Simulation summary

We ran r²SCAN on rhombohedral Y6ScInN8 in R-3m, no. 166 and found that its lattice constant a is 3.420 Å, its lattice constant c is 66.33 Å, its density is 5.969 g/cm³ and its mean distance to the nearest neighbour is 2.401 Å. When monoclinic MnFe4Ni11 in Cm, no. 8 (-1.2% biaxial strain parallel to (010)) is calculated with GGA-PBE, the lattice constant a is 7.897 Å, the lattice constant b is 3.597 Å, the lattice constant c is 12.67 Å, the density is 8.596 g/cm³, the mean distance to the nearest neighbour is 2.466 Å and the shortest distance from Mn to its first shell of neighbours is 2.482 Å. We ran GGA-PBE on orthorhombic TiRuO4 in Cmmm, no. 65 (+3% biaxial strain parallel to (100)) and found that its lattice constant a is 6.482 Å, its lattice constant b is 6.862 Å, its lattice constant c is 3.057 Å, its density is 5.200 g/cm³, its mean distance to the nearest neighbour is 1.995 Å and its shortest distance from O to its first shell of neighbours is 1.970 Å. When hexagonal Sm9Mo4Fe in P63/mmc, no. 194 is calculated with GGA-PBE, the lattice constant a is 9.577 Å and the lattice constant c is 8.917 Å. In experiments on unstrained La4Ni3O10 (Fmmm), the density is 7.16 g/cm³ (powder, 298 K, from literature cell parameters, X-ray density). In experiments on unstrained La4Ni3O10 (I4/mmm), a = 3.843, c = 27.942 Å (single crystal, 301.15 K, single-crystal X-ray diffraction). When tetragonal La4Ni3O10 in I4/mmm, no. 139 (+0.8% biaxial strain parallel to (001)) is calculated with GGA-PBEsol, the lattice constant a is 3.825 Å, the lattice constant c is 27.29 Å, the density is 7.417 g/cm³, the mean distance to the nearest neighbour is 2.065 Å, the shortest distance from La to its first shell of neighbours is 2.369 Å and the longest distance from La to its first shell of neighbours is 2.752 Å. When tetragonal Ba2ZnGe2O7 in P-421m, no. 113 is calculated with r²SCAN, the lattice constant a is 8.372 Å, the lattice constant c is 5.573 Å, the density is 5.079 g/cm³ and the mean distance to the nearest neighbour is 1.924 Å. When trigonal Au3In4Sn2 in P-3m1, no. 164 (uniaxial strain ε = +0.75% along [0001]) is calculated with r²SCAN, the lattice constant a is 4.641 Å, the lattice constant c is 11.70 Å, the density is 9.792 g/cm³, the mean distance to the nearest neighbour is 2.859 Å, the shortest distance from Sn to its first shell of neighbours is 2.879 Å and the longest distance from Sn to its first shell of neighbours is 2.887 Å. In experiments on ZrSe2 (P-3m1), a = 3.8 Å (CdI2 type) and the density is 5.48 g/cm³ (hexagonal). When ZrSe2 in P-3m1 is calculated with PBE+D3(BJ), the lattice constant a is 3.733 Å, the lattice constant c is 6.018 Å, the density is 5.696 g/cm³, the mean distance to the nearest neighbour is 2.682 Å, the shortest distance from Se to its first shell of neighbours is 2.682 Å and the longest distance from Se to its first shell of neighbours is 2.682 Å. When MgZn2O3 in Cmc21 (-1.6% uniaxial strain along [010]) is calculated with GGA-PBE, the lattice constant a is 3.319 Å, the lattice constant b is 16.77 Å, the lattice constant c is 5.288 Å, the density is 4.584 g/cm³, the mean distance to the nearest neighbour is 1.989 Å and the shortest distance from Mg to its first shell of neighbours is 1.983 Å. We ran GGA-PBEsol on AlBN2 in P3m1 (-2% uniaxial strain along [11-20]) and found that its lattice constant a is 2.857 Å, its lattice constant c is 4.685 Å, its density is 3.349 g/cm³, its mean distance to the nearest neighbour is 1.632 Å, its shortest distance from N to its first shell of neighbours is 1.516 Å and its longest distance from N to its first shell of neighbours is 1.894 Å. When rhombohedral ScBi2TiO6 in R3, no. 146 (-1.5% biaxial strain parallel to (0001)) is calculated with GGA-PBE, the lattice constant a is 5.719 Å, the lattice constant c is 13.90 Å, the density is 7.676 g/cm³, the mean distance to the nearest neighbour is 2.073 Å, the shortest distance from Bi to its first shell of neighbours is 2.327 Å and the longest distance from Bi to its first shell of neighbours is 2.604 Å. We ran GGA-PBE on orthorhombic Tm4Tb2Ni2Ga in Immm, no. 71 and found that its lattice constant a is 9.168 Å, its lattice constant b is 9.495 Å and its lattice constant c is 9.867 Å. When monoclinic Zn6GaAl3O12 in Cm, no. 8 (-1% biaxial strain parallel to (001)) is calculated with r²SCAN, the lattice constant a is 27.47 Å, the lattice constant b is 3.098 Å, the lattice constant c is 5.479 Å, the density is 5.244 g/cm³, the mean distance to the nearest neighbour is 1.920 Å and the shortest distance from Al to its first shell of neighbours is 1.764 Å. When monoclinic Al4PAsSb2 in Cm, no. 8 (+2% biaxial strain parallel to (100)) is calculated with GGA-PBEsol, the lattice constant a is 13.68 Å, the lattice constant b is 4.231 Å, the lattice constant c is 7.325 Å, the density is 3.642 g/cm³, the mean distance to the nearest neighbour is 2.490 Å and the shortest distance from As to its first shell of neighbours is 2.464 Å. When orthorhombic TlGaTi2S6 in Pmm2, no. 25 is calculated with GGA-PBEsol, the lattice constant a is 4.772 Å, the lattice constant b is 9.148 Å, the lattice constant c is 5.510 Å, the density is 3.880 g/cm³ and the mean distance to the nearest neighbour is 2.305 Å. We ran GGA-PBE on an isolated sheet of WTiMoS6 (+0.5% in-plane uniaxial strain perpendicular to the shortest lattice vector) and found that its lattice constant a is 3.222 Å, its lattice constant b is 16.95 Å, its mean distance to the nearest neighbour is 2.408 Å, its height between the outermost atoms is 3.193 Å, its shortest distance from S to its first shell of neighbours is 2.389 Å and its longest distance from S to its first shell of neighbours is 2.512 Å. We ran GGA-PBE on tetragonal NdNi2Bi2 in P4/nmm, no. 129 and found that its lattice constant a is 4.647 Å and its lattice constant c is 10.20 Å. When trigonal CoCu in P3m1, no. 156 (+0.5% biaxial strain parallel to (0001)) is calculated with GGA-PBE, the lattice constant a is 2.523 Å, the lattice constant c is 16.81 Å, the density is 8.779 g/cm³, the mean distance to the nearest neighbour is 2.499 Å, the shortest distance from Cu to its first shell of neighbours is 2.523 Å and the longest distance from Cu to its first shell of neighbours is 2.590 Å. We ran PBE+U on orthorhombic Cs3CuNiO4 in Cmcm, no. 63 and found that its lattice constant a is 6.492 Å, its lattice constant b is 10.33 Å and its lattice constant c is 11.06 Å. When monoclinic PtNi3Ge4 in Pm, no. 6 (+2.25% biaxial strain parallel to (100)) is calculated with GGA-PBEsol, the lattice constant a is 5.271 Å, the lattice constant b is 3.588 Å, the lattice constant c is 5.999 Å, the density is 9.684 g/cm³, the mean distance to the nearest neighbour is 2.372 Å and the shortest distance from Ni to its first shell of neighbours is 2.310 Å. When tetragonal Sr2CdSn3O9 in P4/mmm, no. 123 (at 4.5 GPa) is calculated with r²SCAN, the lattice constant a is 4.016 Å, the lattice constant c is 12.03 Å, the density is 6.741 g/cm³, the mean distance to the nearest neighbour is 2.168 Å and the mean distance from the Cd site to its 12 nearest neighbours is 2.822 Å. We ran rev-vdW-DF2 on rhombohedral Si7C4Ge3 in R3m, no. 160 (at 6 GPa) and found that its lattice constant a is 2.999 Å, its lattice constant c is 73.33 Å, its density is 4.033 g/cm³, its mean distance to the nearest neighbour is 2.045 Å, its shortest distance from C to its first shell of neighbours is 1.839 Å and its longest distance from C to its first shell of neighbours is 1.900 Å. We ran GGA-PBEsol on rhombohedral TiNiSi4 in R-3m, no. 166 and found that its lattice constant a is 3.642 Å, its lattice constant c is 22.65 Å, its density is 4.191 g/cm³ and its mean distance to the nearest neighbour is 2.353 Å. When tetragonal Ag2Li3F5 in I4/mmm, no. 139 (at 3 GPa) is calculated with GGA-PBEsol, the lattice constant a is 2.895 Å, the lattice constant c is 23.80 Å, the density is 5.518 g/cm³, the mean distance to the nearest neighbour is 2.018 Å, the shortest distance from Ag to its first shell of neighbours is 2.320 Å and the longest distance from Ag to its first shell of neighbours is 2.320 Å. We ran GGA-PBE on Mg2Cu5 in I4/mmm (-1.5% biaxial strain in the (001) plane) and found that its lattice constant a is 3.022 Å, its lattice constant c is 21.36 Å, its density is 6.238 g/cm³, its mean distance to the nearest neighbour is 2.596 Å, its shortest distance from Mg to its first shell of neighbours is 2.712 Å and its longest distance from Mg to its first shell of neighbours is 3.370 Å. We ran rev-vdW-DF2 on rhombohedral InPO3 in R3m, no. 160 and found that its lattice constant a is 5.511 Å, its lattice constant c is 6.799 Å, its density is 5.399 g/cm³, its mean distance to the nearest neighbour is 1.685 Å, its shortest distance from P to its first shell of neighbours is 1.543 Å and its longest distance from P to its first shell of neighbours is 1.543 Å. In experiments on ZrCo6Ge6 (P6/mmm), a = 5.061, c = 7.808 Å (diffraction). When ZrCo6Ge6 in P6/mmm is calculated with GGA-PBE, the lattice constant a is 5.067 Å and the lattice constant c is 7.773 Å. We ran GGA-PBEsol on YIn2GaN4 in I4/mmm and found that its lattice constant a is 4.727 Å, its lattice constant c is 8.852 Å, its density is 7.460 g/cm³ and its mean distance to the nearest neighbour is 2.159 Å. When trigonal WMo2CrN4 in P3m1, no. 156 (-0.5% biaxial strain parallel to (0001)) is calculated with GGA-PBE (remark: doubtful), the lattice constant a is 2.827 Å, the lattice constant c is 11.13 Å, the density is 10.43 g/cm³, the mean distance to the nearest neighbour is 2.120 Å, the shortest distance from Mo to its first shell of neighbours is 2.146 Å and the longest distance from Mo to its first shell of neighbours is 2.240 Å. When rhombohedral TiYSc2O6 in R32, no. 155 (at 5 GPa) is calculated with GGA-PBE, the lattice constant a is 5.510 Å, the lattice constant c is 13.66 Å, the density is 4.474 g/cm³, the mean distance to the nearest neighbour is 2.014 Å, the shortest distance from Sc to its first shell of neighbours is 2.044 Å and the longest distance from Sc to its first shell of neighbours is 2.124 Å. When unstrained WS2 (2H, P63/mmc) is measured, a = 3.153, c = 12.323 Å. When unstrained WS2 (C7, P63/mmc) is measured, the density is 7.5 g/cm³. When WS2 in P63/mmc (-1% biaxial strain in the (0001) plane) is calculated with PBE+D3(BJ), the lattice constant a is 3.123 Å, the lattice constant c is 12.18 Å, the density is 8.006 g/cm³, the mean distance to the nearest neighbour is 2.401 Å, the shortest distance from S to its first shell of neighbours is 2.401 Å and the longest distance from S to its first shell of neighbours is 2.401 Å. When orthorhombic Fe6Co5Ni in Pmmm, no. 47 (uniaxial strain ε = -0.8% along [010]) is calculated with GGA-PBE, the lattice constant a is 2.867 Å, the lattice constant b is 5.646 Å, the lattice constant c is 8.528 Å, the density is 8.282 g/cm³, the mean distance to the nearest neighbour is 2.459 Å and the shortest distance from Co to its first shell of neighbours is 2.455 Å.